First-principles data

Compound; Symmetry; Case; Method; V/N [Å3/atom]; measured
ordered YSc0.5Al0.5N2; Pmmm, no. 47; -; vdW-DF3-opt2; 12.5; -
InAl4SbAs4; R3m; +1% biaxial strain in the (11-20) plane; DFT-HSE06; 25.6; -
L12 HfPt3; -; -; DFT-PBEsol; 15.8; HfPt3 (P63/mmc): volume 15.83 Å³/atom (diffraction)
ordered PtTe0.5S0.5Se; C2/m, no. 12; -; rVV10; 23.0; -
α-molybdenum monoboride; -; -; DFT-PBEsol; 10.2; volume 10.23 Å³/atom (diffraction)
Y8Ru2CoNi; P422, no. 89; -; DFT-PBEsol; 23.0; -
MoSTe; Cm, no. 8; +3% strain applied along the [010] axis; r2SCAN+rVV10; 22.6; -
InAl7N5AsP2; Pm; -1% uniaxial strain along [010]; r2SCAN+D3(BJ)+SOC; 14.3; -